First-principles data

Compound; Space group; Case; experimental value; Method; Computed minimum vertical band gap [eV]
La4Ti3O12; R-3, No. 148; +1.8% shear, axes [11-20] and [1-100]; unstrained La4Ti3O12 (R-3): band gap 3.95 eV (powder, diffuse reflectance onset); DFT-PBEsol; 2.912
C14H8N2Se3; Pca21, No. 29; -; -; DFT (LDA); 1.305
C6H12Se2; P-1, No. 2; -; -; HSE06+D3; 2.907
Ga5ScN6; Pmm2, No. 25; -; -; DSH; 3.521